First-principles data

## Tl3OAt [P63/mmc]
r2SCAN results
calculated VBM–CBM gap: 1.51 eV

## Fe2Co3Si3 [Amm2]
HISS results
calculated VBM–CBM gap: 0.00 eV

## ordered CuAl0.5Ga0.5Br4 [C2]
GW (G0W0@HSE06) results
calculated VBM–CBM gap: 4.39 eV

## CuGeP2(110) [I-42d], t_film = 7.5 Å
r2SCAN results
calculated VBM–CBM gap: 0.00 eV

## NdCuGa3 [I4mm]
HSE06 results
calculated VBM–CBM gap: 0.00 eV

## Ag2Cu4AsPS8 [Pm]
r2SCAN results
calculated VBM–CBM gap: 0.76 eV

## ZrIr2In(100) [I4/mmm], t_film = 6.4 Å
HSE12s+SOC results
calculated VBM–CBM gap: 0.00 eV

## Pd2Ni [I4/mmm]
HSEsol results
calculated VBM–CBM gap: 0.00 eV

## PbSi2Ge2O9 [Ama2]
PBEsol results
calculated VBM–CBM gap: 3.17 eV

## In5AlAs6(10-10) [P31m], t_film = 12.7 Å
LDA results
calculated VBM–CBM gap: 0.73 eV

## Ta3TeS [Cmcm]
r²SCAN+D3(BJ) results
calculated VBM–CBM gap: 0.00 eV

## Ba2SrMgSi2 [Pmc2_1]
revPBE0 results
calculated VBM–CBM gap: 1.18 eV

## Nb5AlSn2(101) [I4/mcm], t_film = 4.6 Å
HISS results
calculated VBM–CBM gap: 0.00 eV

## Zr3TaS8 [R-3m]
HSE12 results
calculated VBM–CBM gap: 0.00 eV

## V2AlN(11-20) [R-3m], t_film = 5.7 Å
PBEsol+DMFT results
calculated VBM–CBM gap: 0.00 eV

## 1T-PdS2 [P-3m1]
r2SCAN results
calculated VBM–CBM gap: 0.00 eV
observed: PdS2 (Pbca): band gap = 0.7 eV